[r²SCAN] ordered MoVS₂.₅Te₁.₅ [P3m1]: density of states N(E) averaged over approximately E_F ± 0.4 eV = 0.314 states/eV per atom, spin polarization near the Fermi level = -2.39 %, maximum atom-resolved spin moment = 1.149 μ_B
[MACE-MPA-0 (machine-learned potential)] ordered Sr₀.₃₇₅Ca₀.₆₂₅ [R3̄m] (remark: without LO-TO splitting): highest-frequency Γ mode without LO–TO splitting = 144 1/cm
[LDA] Cd2SeTe [P4/nmm], (100) surface, 4.2 Å film (remark: doubtful: it includes the strain energy of another functional's geometry): surface energy per unit area = 0.5 J m⁻²
[HSE12] InAl2Sb3 [C2], (100) surface, 20.0 Å film: E_vac − E_VBM = 5.2 eV
[r²SCAN-L] PtPd₃In₄ [R3̄m], V_Pt× defect, 32-atom cell: density of states N(E) averaged over approximately E_F ± 0.4 eV = 0.378 states/eV per atom
[rev-vdW-DF2] TaW₃Se₅Te₃ [P3m1]: density of states N(E) averaged over approximately E_F ± 0.4 eV = 0.278 states/eV per atom
[GGA-PBEsol] Ca4LaSe5, (001) film, about 15 Å thick ({100} on the underlying cubic axes), with Mg for the outermost Ca: density of states N(E) averaged over approximately E_F ± 0.2 eV = 0.217 states/eV per atom
[r²SCAN] (100) YPd₂Au₈ surface [C2/m], 7.2 Å film: surface energy per unit area = 1.2 J m⁻²
[GGA-PBEsol] Ba₂As [I4/mmm]: lattice constant a = 4.904 Å, lattice constant c = 17.80 Å, calculated density = 5.426 g/cm^3, ⟨d_NN⟩ = 3.308 Å, minimum distance between any two atoms = 3.266 Å; vs experiment: a = 5.13, c = 17.36 Å (diffraction)
[r²SCAN+rVV10+SOC] RhPdBi4 [P4/mmm], Cd substituting for Bi, 1 in 16: density of states N(E) averaged over approximately E_F ± 0.4 eV = 0.501 states/eV per atom
[HSE] (101̄1) SrLa₂ surface [P3̄m1], 9.3 Å film (remark: doubtful: it includes the strain energy of another functional's geometry): surface energy per unit area = 0.6 J m⁻²
[HSE] Sn₃Ge₅Si₄ [Cm], In_Sn defect (next to 3 Ge and 1 Sn), 1 in 9: calculated E_LUMO − E_HOMO = 0.000 eV
[r²SCAN] CaZn2AlSi [I-4m2], (100) surface, 8.0 Å film (remark: doubtful): density of states N(E) averaged over approximately E_F ± 0.2 eV = 0.354 states/eV per atom
[LDA] (110) Pb₃SnSe₄ surface [P4/mmm], 9.1 Å film (remark: doubtful: it includes the strain energy of another functional's geometry): surface energy per unit area = 0.4 J m⁻²
[SOGGA] ordered Hf₀.₅Ti₀.₅S₀.₅Se₁.₅ [C2/m] (remark: doubtful: it includes the strain energy of another functional's geometry): heat of formation = -1.2 eV per atom
[GGA-PBEsol] Ag₂ZnSnS₄ [Pmc2₁]: Hill-averaged shear modulus G_H = 16.98 GPa, aggregate Young's modulus Y (VRH) = 46.63 GPa, largest normal-mode wavenumber at the simulation cell's Brillouin-zone center = 353.5 1/cm, Poisson's ratio (Voigt–Reuss–Hill average) = 0.373, longitudinal acoustic velocity (polycrystalline average) = 4.137 km s⁻¹, transverse sound velocity v_t of the polycrystalline aggregate = 1.860 km s⁻¹
[WC] CuLi4 [I4/m]: density of states N(E) averaged over approximately E_F ± 0.4 eV = 0.388 states/eV per atom
[r²SCAN+SOC] La₂Ag₃CuAl₄ [P4̄m2], Cu_Ag× defect (4-fold site), 40-atom cell, from the pure elements (remark: doubtful: it includes the strain energy of another functional's geometry): defect formation energy = -0.1 eV
[optB88-vdW] L12 VIr₃, Hf_V defect, 1 in 8 (remark: doubtful: it includes the strain energy of another functional's geometry): substitution energy = -1.5 eV
[r²SCAN] MgPt₄PdSb [P4/mmm]: lattice constant a = 3.960 Å, lattice constant c = 7.542 Å
[SG4] La₆IrCoPt₂ [R3], Sr_La defect (site 2 of 2), 1 in 24: density of states N(E) averaged over approximately E_F ± 0.4 eV = 0.746 states/eV per atom
[HISS+SOC] ZrS₂, (001) slab, about 13 Å thick, with Te for the outermost S (remark: doubtful: the k-points may have missed a band edge, or a crossing of bands): calculated band gap E_g = 0.2 eV
[LDA] Cd₅Zn₂Se₇ [R3m], Bi_Se defect (site 3 of 7), 1 in 21: total spin moment per cell = 0.923 μ_B, maximum atom-resolved spin moment = 0.451 μ_B
[HSE] (100) CSi₇ surface [C2/m], 7.5 Å film: density of states N(E) averaged over approximately E_F ± 0.2 eV = 0.280 states/eV per atom